Simulation summary

Compound; Symmetry; System; Functional; Remark; Result; experimental value
Rb3CuTe2; R-3c; -; r2SCAN+rVV10; -; "crystal density 3.59 g/cm3; energy above the lowest-energy combination of other phases 57 meV per atom; cohesive energy per atom 2.84 eV atom⁻¹"; -
1T-TiTe2; P-3m1; -; r2SCAN+D4; -; "G-modulus 19 GPa; modulus of elasticity in tension 46 GPa"; -
calcite-type ScBO3; -; -; HSE; -; "phonon thermal conductivity along a at 300 K from the BTE with HSE06 force constants 18.79 W/m-K; BTE-calculated LTC along the b axis at 300 K using HSE06 18.79 W/m-K; HSE06 lattice thermal conductivity κ_lat in the c direction at 300 K from the phonon Boltzmann equation 17.70 W/m-K; phonon mean free path at 50% cumulative lattice thermal conductivity at 300 K (BTE, HSE06) 31.8 nm; κ_L,avg (300 K, isotopically pure, BTE, HSE06) 18.63 W/m-K; fraction of the scattering of heat-carrying phonons arising from four-phonon (4ph) processes in an HSE06 Boltzmann transport calculation at 300 K 5.0 %"; thermal conductivity = 23 W/(m K) (along c, 300 K, absolute steady-state longitudinal heat flow)
rocksaline MgMoN2; -; temperature: 300, mass of: Mg, mass: 96.0; Boltzmann equation in r2SCAN, with Mg's mass set to 96; -; "off-diagonal share of the phonon thermal conductivity at 300 K from r2SCAN Boltzmann transport with one atomic species assigned a different mass 0.41 %; r2SCAN BTE 4ph share of heat-carrying phonon scattering at T = 300 K with mass substitution on one element 5.6 %; phonon mean free path at 50% cumulative lattice thermal conductivity at 300 K (BTE, r2SCAN, one element's mass changed) 56.7 nm; lattice thermal conductivity along the a axis at 300 K from the Boltzmann transport equation in r2SCAN with the atomic mass of one element changed 49.25 W/m-K; κ_l,b (300 K, BTE, r2SCAN, mass substitution on one element) 49.25 W/m-K; phonon thermal conductivity in the c direction at 300 K from the BTE with r2SCAN force constants and one element assigned a different mass 28.56 W/m-K"; -
Mn5Co6Ga; Cmmm; -; r²SCAN; -; "G-modulus 121 GPa; modulus of elasticity in tension 302 GPa"; -
grattarolaite (Fe3O3(PO4)); R3m; -; Boltzmann equation in the hybrid HSE06; without scattering by spins; "lattice thermal conductivity anisotropy ratio κ_max/κ_min at 300 K (BTE, HSE06) 1.00; lattice thermal conductivity along the least conductive direction at 300 K (BTE, HSE06) 5.21 W/m-K; HSE06 lattice thermal conductivity κ_lat at 300 K, averaged over x, y and z 5.2 W/m-K"; -
Al2 Te6 Zn3; R3; -; r²SCAN; -; bulk elastic modulus 36 GPa; -
Cd1 Mg2 O3; P-3m1; -; AMSET (on r2SCAN's bands); -; "μ_n (photodiode) 175.8 cm2/V·s; mobility μ_p of holes in the photodiode material 10.1 cm2/V·s"; -
Al3 Co4 Fe1; Im-3m; (310) slab; r²SCAN; -; E_surf 2.6 J m-2; -
KCu2TaS4; Ama2; -; an optimally tuned hybrid (PBE-based, with a spin-orbit correction); -; offset of the lowest direct gap above the band gap, calculated with the optimally tuned hybrid 0.03 eV; -
B1 ThC; -; -; r²SCAN; -; "crystal density 10.51 g/cm3; energy above the lowest-energy combination of other phases -2 meV per atom; cohesive energy per atom 7.19 eV atom⁻¹; DOS at E_F 0.40 per eV per atom"; density = 10.6 g/cm³ (cubic, 298 K), cohesive energy = 1435 kJ/mol, or 7.436 eV per atom (heats of formation)
Al1 C3 Zr4; P63/mmc; -; G0W0@r2SCAN; -; "excited-electron lifetime at 2 eV from one-shot GW 10.1 fs; mean free path for inelastic scattering of 2 eV electrons at the G0W0 level 4.3 nm; mean free path for inelastic scattering of 5 eV electrons at the G0W0 level 0.8 nm; G0W0 hole lifetime at 2 eV 13.8 fs; inelastic mean free path (IMFP) of 2 eV holes from G₀W₀ 3.9 nm"; -
O13 Ti8; P-1; -; r2SCAN+U+rVV10; -; "crystal density 4.28 g/cm3; energy above the lowest-energy combination of other phases 7 meV per atom"; -
Cd1 Cu2 S3 Sn1 Te1; Cm; (001) slab; r²SCAN; may be polar; E_surf 0.8 J m-2; -
Cl4 Mg1 Mn1; R-3m; -; r2SCAN+U+rVV10; -; E_f -1.9 eV atom⁻¹; -
Ca1 O4 Sc2; Pnma; -; r²SCAN; -; highest principal lattice thermal conductivity (LTC) at 300 K from an r2SCAN phonon BTE calculation 11.49 W/m-K; -
Ag2 Mn1 Ni1 O4; P2/c; -; HSE06, on the structure from r2SCAN+U, of the electrons alone, at long wavelengths; -; "n 2.630; birefringence Δn 0.158"; -
CaIn2O4; Fd-3m; -; HSE; -; theoretical direct band gap 3.56 eV; CaIn2O4 (orthorhombic, Pnma): band gap = 3.88 eV (powder, diffuse reflectance)
Ag1 Cd2 Se4 Tl1; Cm; -; HSE; -; theoretical direct band gap 0.09 eV; -
Sn2 Te3; C2/m; -; r2SCAN+rVV10; -; "G-modulus 7.5 GPa; modulus of elasticity in tension 19.2 GPa"; -
Ti6Ni7; I4/mmm; wavelength: 633, thickness: 10; r2SCAN, for the best-conducting or the mean polarisation; above a zero of ε1 at 1.70 eV that is too damped to count; energy of the lowest-lying plasmon mode for the most conducting or the mean polarization 15.18 eV; -
Lu3 O6 Sc1; R-3; temperature: 300, grain: 20; Boltzmann equation in PET-MAD, on a structure that the potential relaxed and DFT didn't; -; "wave-like tunneling fraction of κ_L at 300 K from the Boltzmann transport equation with a machine learning potential 3.40 %; Γ_4ph/Γ_total of heat-carrying modes (300 K, BTE, ML potential) 3.0 %; mean free path above which phonons carry half of the heat at 300 K (Boltzmann transport, machine-learned potential) 120.9 nm; lattice thermal conductivity κ_a at 300 K (Boltzmann transport, ML potential) 12.10 W/m-K; κ_lat along the b axis at 300 K from the phonon Boltzmann equation with a machine-learned potential 12.10 W/m-K; phonon thermal conductivity along the c axis at 300 K from the BTE with an ML potential 10.49 W/m-K"; -
Co1 Sn1 Th1; P-62m; -; r2SCAN+rVV10; -; "crystal density 10.93 g/cm3; energy above the lowest-energy combination of other phases -14 meV per atom; cohesive energy per atom 5.40 eV atom⁻¹; DOS at E_F 0.26 per eV per atom"; -
Bi1 Ca1; P63/mmc; -; r2SCAN+rVV10; -; net spin moment 0.0 μB per atom; -